Calculated properties

- PtAl2SrO6 [R-3, No. 148]: MACE-MPA-0 (machine-learned potential) (remark: without LO-TO splitting) ω_max(Γ) 603 cm⁻¹
- NiPtCo6 [C2/m, No. 12], uniaxial strain ∥ [100]: -2.4%: HSE06 theoretical energy gap 0.00 eV
- PtLa4Se3 [Cmmm, No. 65], uniaxial strain ∥ [010]: +1%: v2-sregTM theoretical energy gap 0.00 eV
- delafossite CuYO2 [R-3m, No. 166], ε_biax = +2.4% in the (10-10) plane, all other strains zero: mTASK theoretical direct band gap 3.911 eV
- Pt7Pb [Fm-3m], +2% biaxial strain in the (110) plane: r²SCAN volumetric mass density 19.75 g/cm3, mean NN distance 2.780 angstrom, shortest Pt–X distance (X in the first shell) 2.780 angstrom, longest Pt–X distance (X = first-shell neighbor) 2.899 angstrom, strain along the (110) plane normal -2.187 %
- VTa2ZrS8 [P2/m, No. 10]: r²SCAN+D3(BJ) DOS near EF (about ±0.4 eV) 0.360 states/eV per atom, spin polarisation in the vicinity of the Fermi level 40.72 %, maximum local spin moment 1.691 μB
- Pb2Ca [R-3m, No. 166]: r²SCAN elastic Debye temperature θD 172.5 K
- Cu6SnMoS8 [F-43m]: r²SCAN volume 19.6 Å3/atom
- ordered Hf0.25Ti0.75O2 [Cm, No. 8], ε_biax = +2% in the (001) plane, all other strains zero: r²SCAN conduction-band effective mass 0.81 m₀
- SnCa2Sr4GeSe8 [C2/m, No. 12]: HSE06 theoretical direct band gap 2.338 eV
- MoRe4Ta2 [C2/m, No. 12]: PBEsol volume 15.5 Å3/atom
- Ag3In2 [P-3m1]: PBEsol DOS near EF (about ±0.2 eV) 0.262 states/eV per atom
- K2CaH4 [I4/mmm]: PBEsol elastic stiffness coefficient c33 43.16 GPa, elastic stiffness coefficient c44 12.91 GPa, νH 0.217, speed of sound (longitudinal, polycrystalline) 5.176 km s⁻¹, S-wave velocity of the polycrystalline material 3.112 km s⁻¹, elastic Debye temperature θD 384.8 K
- C5FeO5 [C2/c, No. 15], ε_biax = +2% in the (001) plane, all other strains zero: r²SCAN+rVV10 theoretical energy gap 3.86 eV
- CuAg7 [I4/mmm, No. 139]: EAM (force field) lowest ω_opt(Γ) (< 0 if imaginary) 80.28 cm⁻¹
- GeRuSi [Pnma, No. 62]: PET-OMat-S (machine-learned potential) G_VRH 80.11 GPa, Hill-averaged Young's modulus 204.5 GPa, νH 0.276, speed of sound (longitudinal, polycrystalline) 5.908 km s⁻¹, S-wave velocity of the polycrystalline material 3.285 km s⁻¹, elastic Debye temperature θD 441.2 K
- PbCa2Cl6 [P-31m, No. 162], biaxially strained by +1.5% in the (0001) plane: HSE06+D3 theoretical direct band gap 5.051 eV, elastic strain energy 1.901 meV per atom, average of the two in-plane principal stresses (tension taken as positive) 0.749 GPa
- Al4NiCoRu2 [P4mm, No. 99], keeping the Ru2PtNiAl4 lattice: TM DOS near EF (about ±0.2 eV) 0.585 states/eV per atom
- FeMg2H6 [Fm-3m, No. 225]: SCAN volume 7.0 Å3/atom; vs observed: volume 7.38 Å³/atom (diffraction)
- Mo4Ti3 [I4/mmm, No. 139]: vdW-DF2 volume 17.0 Å3/atom
- TiSr2O3F2 [P4/nmm, No. 129]: HSE06 theoretical direct band gap 4.703 eV, hole conductivity effective mass (directional harmonic mean) 1.397 m₀
- Ga2InB3N6 [P-62m]: PET-OMat-S+D3(BJ) (machine-learned potential) (remark: without LO-TO splitting) ω_max(Γ) 1167 cm⁻¹
- SiSe2 [Ibam], +0.75% uniaxial strain along [100]: HSE06+D3 volume 30.0 Å3/atom; vs observed: unstrained SiSe2 (Ibam): volume 28.28 Å³/atom (diffraction)
- ZrSi3O8 [Cmmm]: PBEsol volumetric mass density 4.638 g/cm3, mean NN distance 1.815 angstrom, unit-cell edge length a 6.024 angstrom, cell parameter along the b axis 6.300 angstrom, length of lattice vector c 5.726 angstrom, average distance from the Zr site to its 6 nearest neighbors 2.036 angstrom
- SnCo4Fe [C2/m, No. 12]: PBEsol average distance from the Sn site to its 14 nearest neighbors 2.744 angstrom
- Cu6Ni [C2/m, No. 12], uniaxial strain ∥ [010]: -1.5%: GFN1-xTB (tight binding) elastic strain energy 0.470 meV per atom, tension-positive uniaxial stress -0.922 GPa
- TiAl2MnO6 [R3, No. 146], biaxially strained by +1% in the (0001) plane: AM05 (remark: not the ground state) maximum local spin moment 4.457 μB
- Ga2AlB2P5 [R3m], +2% uniaxial strain along [0001], other dimensions held: PBEsol hole conductivity effective mass (directional harmonic mean) 0.308 m₀, elastic strain energy 5.010 meV per atom, tension-positive uniaxial stress 4.822 GPa
- AuRbCs4O2Te [P4/mmm, No. 123]: r²SCAN (remark: doubtful) hole conductivity effective mass (directional harmonic mean) 1.868 m₀
- BaRhIrSi2 [I-4m2]: r²SCAN (remark: doubtful) length of lattice vector c 12.14 angstrom
- Al5GaAs6 [Pmm2, No. 25], under 0.5 GPa pressure: GFN1-xTB (tight binding) volume 21.9 Å3/atom
- In4NPSb2 [R3m, No. 160], biaxially strained by +3% in the (0001) plane: LDA volume 27.6 Å3/atom